Bi1 Sb3 Se2 Te4 (010) [Cm, #8], d_slab = 8.4 Å by GGA-PBE => E_vac − E_VBM 5.1 eV
cristobalite-like BPO4 by GGA-PBEsol => volume per atom 11 A^3/atom [experimental value: volume 10.38 Å³/atom (diffraction)]
S1 Se2 [P1, #1] by optB88-vdW => volume per atom 26 A^3/atom
Nb1 O5 V1 (010) [Cm, #8], d_slab = 9.3 Å by SCAN (remark: doubtful: it includes the strain energy of another functional's geometry) => E_surf 0.7 J m-2
ε-Hf3N2, v(Hf)⁰ (6-fold site), 35-atom simulation cell, N-rich chemical potentials by GGA-PBEsol => E_form 1.0 eV
WReSe4 [P-1], sheet, 2 layers by PBE+D3(BJ) (remark: doubtful: the cells may differ in a second way, such as a distortion that only some of them made, so their differences needn't come from the stated change) => cleavage energy 0.5 J m-2
Cr2AlB2 MAB phase, Cd(Al), sublattice concentration 1/5 by GGA-PBE => electronic DOS in a window of about ±0.4 eV centered on the Fermi energy 0.594 states/eV per atom
Ge5 Si7 [P3m1, #156], v(Ge)⁰ (site 4 of 5), periodic cell with 36 atoms by GGA-PBEsol => mean radial displacement of the defect's first coordination shell (positive outward) -0.439 Å, displacement d_max of the most displaced host atom 0.667 Å
B11 TiAg [P4/nmm], Au substituting for Ag, 1 in 16 by PET-OMat-S (machine-learned potential) => substitution energy E_sub -0.6 eV
Si1 Ti1 (010) [Cmmm, #65], d_slab = 16.4 Å by GGA-PBE (remark: doubtful: it includes the strain energy of another functional's geometry) => E_surf 1.1 J m-2
Mo1 O3 [Cmcm, #63] by r²SCAN => G_VRH 49.76 GPa, Young's modulus (Voigt–Reuss–Hill average) 128.6 GPa, νH 0.292, longitudinal wave speed cL in a polycrystal 6.362 km/s, vt (polycrystal) 3.450 km/s, elastic-constant Debye temperature TD 472.2 K [experimental value: Mo1 O3 (Pnma): Debye temperature 340 K (calorimetric, specific heat)]
Al1 Ga2 In1 Sb4 [Pmm2, #25], -2.25% (100) epitaxial strain, {100} in tetragonal indexing by GGA-PBEsol => calculated energy of the lowest unoccupied state relative to the highest occupied state 0.142 eV
Cl8 Li6 V1 [Fm-3m, #225] by mBJ (remark: doubtful) => calculated largest energy gap near the Fermi level 3.657 eV
Na3PaF8 [I4/mmm], neutral He interstitial, 24-atom cell by r²SCAN => calculated largest energy gap near the Fermi level 5.045 eV, calculated energy of the lowest unoccupied state relative to the highest occupied state 5.045 eV
Nb1 O5 Ta1 [P-1, #2] by WC => hole conductivity effective mass (directional harmonic mean) 3.972 m0
C1 Hf2 N1 Ti2 [Pm, #6] by GGA-PBEsol (remark: doubtful: it includes the strain energy of another functional's geometry) => formation energy per atom -1.1 eV atom⁻¹
Au1 V1 Zn2 (110) [P4/mmm, #123], d_slab = 7.7 Å by GGA-PBEsol => average distance from each atom to its closest neighbor 2.620 Å, film thickness (nucleus to nucleus) 6.109 Å, shortest interatomic contact 2.523 Å
Sb2 Se1 Te2 [R3m, #160], sheet, 2 ML by PBE+D3(BJ) (remark: doubtful) => E_vac − E_VBM 4.4 eV
Ge3SiO8 [R-3], Ga substituting for Ge, 1 in 6 by GGA-PBEsol => substitution energy E_sub 0.7 eV
Zr2N [P42/mnm], (001) surface, 4.9 Å film by vdW-DF-cx (remark: doubtful: it includes the strain energy of another functional's geometry) => E_surf 2.5 J m-2
Hf1 Sn1 [P213, #198] by GGA-PBE (remark: doubtful: it includes the strain energy of another functional's geometry) => formation energy per atom -0.2 eV atom⁻¹
Ge2 O6 Ti1 (001) [C2/c, #15], d_slab = 5.2 Å by r²SCAN (remark: doubtful: it includes the strain energy of another functional's geometry) => E_surf 1.3 J m-2
rock-salt MgSe [Fm-3m], neutral Mg vacancy, 54-atom cell, Se-rich by LDA (remark: doubtful: it includes the strain energy of another functional's geometry) => E_form 1.8 eV
Br2 Cs1 I2 K3 [I4/mmm, #139] by PBEsol+D3(BJ) => CBM effective mass 0.35 m0
HfZrBr4Cl4 [P2] by rVV10 (remark: doubtful) => hole conductivity effective mass (directional harmonic mean) 1.526 m0
C [Fmmm, #69], sheet, layer number N = 1 by PBE0 => work function φ 4.3 eV [experimental value: C (graphene monolayer, P63/mmc): work function 4.4 eV (monolayer, UPS)]
β-V2O5, sheet, 2 ML by rev-vdW-DF2 => cleavage energy 0.3 J m-2
Cd2Zn3S3Te2 [R3m], (11-20) surface, 6.1 Å film by GGA-PBEsol => E_vac − E_VBM 5.6 eV
MnCoPd2 [Pmmm], (110) surface, 8.9 Å film by PET-OMat-S (machine-learned potential) => E_surf 1.4 J m-2
Al1 La2 Pt1 Si2 (100) [Imm2, #44], d_slab = 4.3 Å by GGA-PBE => average distance from each atom to its closest neighbor 2.647 Å, film thickness (nucleus to nucleus) 3.092 Å, shortest interatomic contact 2.416 Å
Co1 P2 Zr1 (100) [P4/nmm, #129], d_slab = 7.2 Å by GGA-PBE => average distance from each atom to its closest neighbor 2.379 Å, film thickness (nucleus to nucleus) 5.630 Å, shortest interatomic contact 2.130 Å
Cd1 Se2 Te2 Zn3 [Cmm2, #35] by r²SCAN (remark: doubtful: it includes the strain energy of another functional's geometry) => formation energy per atom -0.7 eV atom⁻¹